Calculated properties

- luzonite Ga₃AlAs₄ (P4̄3m): PBEsol (remark: doubtful) theoretical density 4.833 g/cm³
- HgMn3S2Te2 (P3m1): PET-OMat-S (machine-learned potential) volume per atom 27.8 Å³ per atom
- GaTlPAs (Pmm2), ε_[001] = +2%, uniaxial: PBEsol volume per atom 24.9 Å³ per atom
- MnPtNi6 (P4/mmm): LDA net spin moment 0.64 μB per atom
- C3Si (P-4m2): PBE ΔEf 0.42 eV per atom
- B₅N₃P₂ (R3m): GFN1-xTB (tight binding) (remark: without LO-TO splitting) highest-frequency Γ mode without LO–TO splitting 1075 1/cm
- CoAlY₂O₆ (P6̄m2): MACE-MPA-0 (machine-learned potential) (remark: not the ground state) bulk modulus K 158 GPa
- Ta2O5 (Cmmm), +2% uniaxial strain along [010]: optB86b-vdW calculated bandgap energy 2.23 eV; vs measured: unstrained Ta2O5 (Amm2): band gap = 4.0 eV (powder, diffuse reflectance)
- Zn₃PtSe₃Te (P4/mmm): r2SCAN volume per atom 19.6 Å³ per atom
- W7Co (Cmmm): PBE (remark: doubtful: it includes the strain energy of another functional's geometry) ΔEf 0.13 eV per atom
- hexagonal GaP: GFN1-xTB (tight binding) total energy per atom referenced to the zinc-blende (B3) structure 7.70 meV/atom
- SiC (P3m1): SevenNet-l3i5 (machine-learned potential) (remark: doubtful: it includes the strain energy of another functional's geometry) ΔEf 0.51 eV per atom; vs measured: SiC (cubic, beta, F-43m): formation enthalpy = -65.3 kJ/mol (298.15 K)
- Mo₃W₂N₅ (P6̄m2): WC (remark: doubtful: it includes the strain energy of another functional's geometry) ΔEf -0.62 eV per atom
- Cu₂S (P4₃2₁2): LDA electron effective mass 0.25 m_0
- AlGa₃P₄ (Cm): HSE06@PBE calculated bandgap energy 2.20 eV
- ScMn₂CrN (P4/mmm): rSCAN net spin moment 0.79 μB per atom
- H3Cu2O3Br (R-3m), on the lattice of H3Cu2O3Cl: rSCAN density of states N(E) averaged over approximately EF ± 0.4 eV 0.422 states/eV per atom
- CdMgCl₄, 2D form, under an in-plane biaxial strain of +1.5%: revPBE+D3(BJ) VBM depth below vacuum 7.90 eV
- HfMgSi₂O₇ (C2), biaxially strained by +2.4% in the (010) plane: PBE lattice parameter along the a axis 6.737 Å, unit-cell parameter b 8.344 Å, lattice parameter c 4.875 Å, theoretical density 4.627 g/cm³, mean NN distance 1.726 Å, d_min(Hf–first shell) 2.041 Å
- SnCs₄TeS₃ (Cc): PW91 (remark: doubtful: it includes the strain energy of another functional's geometry) energy relative to the R3m ordering -7.112 meV/atom
- TiGe (F-43m): PET-OMAD-S (machine-learned potential) volume per atom 24.0 Å³ per atom
- HgP₂ (P4₃2₁2): PET-OMat-S (machine-learned potential) bulk modulus K 54 GPa
- ZnHgMgO₃ (P3m1): r2SCAN bulk modulus K 117 GPa
- CrNbN2 (P-6m2): MACE-MPA-0 (machine-learned potential) bulk modulus K 274 GPa
- CdTl₂Se₂O₆ (R3̄m): PBE0@PBE calculated bandgap energy 4.80 eV
- MgSnZn2O4 (C2/m): r2SCAN lattice parameter along the a axis 10.14 Å, unit-cell parameter b 3.039 Å, lattice parameter c 6.165 Å, theoretical density 5.953 g/cm³, mean NN distance 2.118 Å, conventional-cell β 97.08 degrees
- ZrHfN₂ (R3̄m): PBEsol volume per atom 11.6 Å³ per atom
- SnGe (I4̄m2): PBE density of states N(E) averaged over approximately EF ± 0.2 eV 0.456 states/eV per atom, Fermi-surface average of vF 12.06 10⁵ m/s
- WNbCN (R3m): MACE-MPA-0 (machine-learned potential) ΔEf -0.44 eV per atom
- PbMg₇Se₆Te₂ (Amm2), ε_[001] = -2.4%, uniaxial: r2SCAN calculated bandgap energy 2.12 eV
- TaScSbP (P6̄m2), ε_[11̄00] = +1.2%, uniaxial: PBEsol volume per atom 19.3 Å³ per atom
- PdPtFe₂ (Cmcm): optB88-vdW density of states N(E) averaged over approximately EF ± 0.4 eV 0.770 states/eV per atom, spin polarisation near the Fermi level -54.86 %, maximum local spin moment 2.931 μ_B